Computed values

[r2SCAN+U] BaFe2TiO6 (barium iron titanium oxide) (Cm) (remark: the magnetic order is undecided): net magnetization = 0.12 Bohr magnetons per atom
[r2SCAN+rVV10] ZnRuF7 (zinc ruthenium fluoride) (P-3): formation energy per atom = -2.19 eV per atom
[HSE06+D3] InVTe3 (indium vanadium telluride) (R-3m): formation energy per atom = -0.53 eV per atom
[r2SCAN] intermetallic HfTi4Mn2 (R-3m): G-modulus = 57 GPa, E-modulus = 144 GPa
[r2SCAN+rVV10] IrWSe5 (iridium tungsten selenide) (P-3): formation energy per atom = -0.36 eV per atom
[r2SCAN] Be4In3AlB4S16 (P-4): net magnetization = 0.00 Bohr magnetons per atom
[r2SCANh] Li4MgMnN4 (lithium magnesium manganese nitride) (Pmmn): V/N = 10.1 Å³ per atom
[r2SCAN] intermetallic GdV (P-1): mass per unit volume = 7.27 g/cm^3, energy relative to competing phases = 72 meV atom⁻¹, atomization energy per atom = 4.27 eV per atom, total DOS at the Fermi energy = 0.90 per eV per atom
[r2SCAN+U] TiNb2O5 (titanium niobium oxide) (P-1) (remark: the magnetic order is undecided): maximum magnetic moment on an individual atom = 0.59 μ_B, magnetization = 0.06 T, min(E_non-FM) − E_FM = 0.0 meV per magnetic atom
[r2SCAN] BaTiHO2 (P63/mmc): V/N = 13.4 Å³ per atom
[r2SCAN+U+rVV10] FePdSbO5 (Cc): net magnetization = 0.00 Bohr magnetons per atom
[r2SCAN+rVV10] NiCu2GeP4 (P21): formation energy per atom = -0.19 eV per atom
[r2SCAN+rVV10] senarmontite (Sb2O3): calculated lowest direct bandgap = 3.63 eV [measured: Sb2O3 (Pccn): band gap = 3.32 eV (powder, UV-Vis diffuse reflectance)]
[r2SCAN+rVV10] LaBi2ScO6 (P21): net magnetization = 0.00 Bohr magnetons per atom
[r2SCAN] Nb2MnCoSi2 (Pmc21): K_0 = 194 GPa
[HSEsol] K3W2Br9 (potassium tungsten bromide) (P6_3/m): formation energy per atom = -1.11 eV per atom
[r2SCAN+rVV10] ZnInTe (zinc indium telluride) (Pm): mass per unit volume = 6.13 g/cm^3, energy relative to competing phases = 19 meV atom⁻¹, atomization energy per atom = 2.62 eV per atom, total DOS at the Fermi energy = 0.14 per eV per atom
[r2SCAN] Ti2NbCr3Ge3 (titanium niobium chromium germanide) (Amm2): maximum magnetic moment on an individual atom = 2.51 μ_B, magnetization = 0.47 T, absolute DOS spin polarization at E_F = 43 %, min(E_non-FM) − E_FM = 156 meV per magnetic atom
[r2SCAN+rVV10] Cu2HfRuS5 (Pmn21): V/N = 16.8 Å³ per atom
[r2SCAN] FeGaGe2 (iron gallium germanide) (Cmcm): mass per unit volume = 6.09 g/cm^3, energy relative to competing phases = 64 meV atom⁻¹, atomization energy per atom = 3.81 eV per atom, total DOS at the Fermi energy = 0.27 per eV per atom
[r2SCAN] BaTh3ON4 (R3m): K_0 = 139 GPa
[r2SCAN] Ir2O3 (iridium oxide) (Pm): mass per unit volume = 12.94 g/cm^3, energy relative to competing phases = 64 meV atom⁻¹, atomization energy per atom = 5.34 eV per atom, total DOS at the Fermi energy = 0.55 per eV per atom
[r2SCAN+rVV10] BBi (P-3m1): net magnetization = 0.00 Bohr magnetons per atom
[r2SCAN] ZnHfO3 (zinc hafnium oxide) (Pc): mass per unit volume = 8.60 g/cm^3, energy relative to competing phases = 73 meV atom⁻¹, atomization energy per atom = 6.13 eV per atom
[r2SCAN] intermetallic Mn2Ni (Pnma): mass per unit volume = 7.21 g/cm^3, energy relative to competing phases = 42 meV atom⁻¹, atomization energy per atom = 3.86 eV per atom, total DOS at the Fermi energy = 0.38 per eV per atom
[r2SCAN] NbF (niobium fluoride) (Cmmm): V/N = 14.8 Å³ per atom
[HSE06] Mg4VO5 (magnesium vanadium oxide) (R-3m): calculated lowest direct bandgap = 3.37 eV, mass per unit volume = 4.03 g/cm^3, energy relative to competing phases = -3 meV atom⁻¹
[r2SCANh] GaTi4SbO12 (P2_12_12): calculated E_gap with SO coupling = 3.82 eV, mass per unit volume = 5.18 g/cm^3, energy relative to competing phases = 14 meV atom⁻¹
[r2SCANh] PdTiO4 (palladium titanium oxide) (I4_1md): calculated lowest direct bandgap = 1.80 eV, calculated E_gap with SO coupling = 1.78 eV, mass per unit volume = 5.79 g/cm^3, energy relative to competing phases = 37 meV atom⁻¹
[r2SCAN+U] CoFeSc2GaO7 (P63mc): E(lowest collinear) − E(spin spiral) = 8.5 meV per magnetic atom, spin-spiral rotation angle per unit length = 728 ° per nm, spin-spiral wavelength λ = 5 angstrom, angular deviation δθ from collinearity for the nearest twisted spin pair in the magnetic spiral = 60 degrees
[r2SCAN] BaReO3 (barium rhenium oxide) (Pnnm), (011) surface plane: surface energy σ = 0.50 J m⁻²
[r2SCAN] TiGaSn (Cmmm): mass per unit volume = 7.04 g/cm^3, energy relative to competing phases = 116 meV atom⁻¹, atomization energy per atom = 3.86 eV per atom, total DOS at the Fermi energy = 0.32 per eV per atom